Simulation summary

Pd5Co in Cmmm (at 2.5 GPa) was studied in r²SCAN, where its mean atomic volume equals 14.3 Å^3/atom.
Within PET-MAD-S 1.6+D3(BJ) (machine-learned potential), C4H8N10O8 in P-1 is found to have a mean atomic volume of 9.5 Å^3/atom. Experimentally, C4H8N10O8 (P-1) has a volume of 9.79 Å³/atom (296 K, diffraction).
tetragonal barium metatitanate in P4mm (-1.2% uniaxial strain along [110]) was studied in rigid-ion Morse (force field) (remark: doubtful), where its E_strain equals 1.380 meV/atom and its σ (uniaxial, tension positive) equals -2.864 GPa.
Within r2SCAN+rVV10, rhombohedral graphite (C) in R-3m (+1% uniaxial strain along [11-20], other dimensions held) is found to have an E_strain of 2.859 meV/atom and a σ (uniaxial, tension positive) of 10.72 GPa.
Within r²SCAN, Y6N5F in C2/m is found to have a density of states N(E) averaged over approximately EF ± 0.4 eV of 0.203 states/eV per atom.
Mo3ZrS8 in Imm2 (-1% biaxial strain in the (010) plane) was studied in rev-vdW-DF2, where its mean atomic volume equals 18.4 Å^3/atom.
Within PBEsol+DMFT, CoTi4O8 in C2/m is found to have a highest long-lived on-site d-electron moment in the paramagnetic (PM) phase of 2.853 μ_B and a largest instantaneous d-shell magnetic moment of 2.897 μ_B.
Within HSE, indium(II) sulfide (InS) in Pnnm (+1.12% shear strain between [010] and [100]) is found to have an onset of the high-absorption region (α ≥ 10/μm) of 2.631 eV, a reflectance (589 nm) of 26.24 %, an index of refraction at 589 nm of 3.100, an extinction coefficient κ (λ = 589 nm) of 0.000, an index of refraction at 193 nm of 1.868 and an extinction coefficient κ (λ = 193 nm) of 2.033.
Within HSE06+D3, C2H6N4Se2 in P21/c (at 1.5 GPa) (remark: without LO-TO splitting) is found to have an ω_max(Γ) of 3445 1/cm.
Within GGA-PBEsol, NiGdO2 in R-3m is found to have a calculated band gap Eg of 0.00 eV.
Within BEEF-vdW, BiCu4Au5 in P3m1 is found to have a density of states N(E) averaged over approximately EF ± 0.2 eV of 0.347 states/eV per atom.
AlYSc2N4 in P4mm was studied in HLE17, where its electron effective mass equals 0.33 m₀.
Within WC, ZnZrPd2 in P63/mmc (on the lattice of MgZrPd2) is found to have a density of states N(E) averaged over approximately EF ± 0.2 eV of 0.592 states/eV per atom.
GaAl2P3 in Cc was studied in r2SCAN+D3(BJ) (remark: doubtful), where its electron effective mass equals 0.33 m₀.
CuRuP in F-43m (on the lattice of RuPtP) was studied in r²SCAN, where its bulk modulus K equals 140 GPa.
BiTiPb2Se6 in R-3 (-3% biaxial strain in the (0001) plane) was studied in HSE, where its calculated band gap Eg equals 0.00 eV.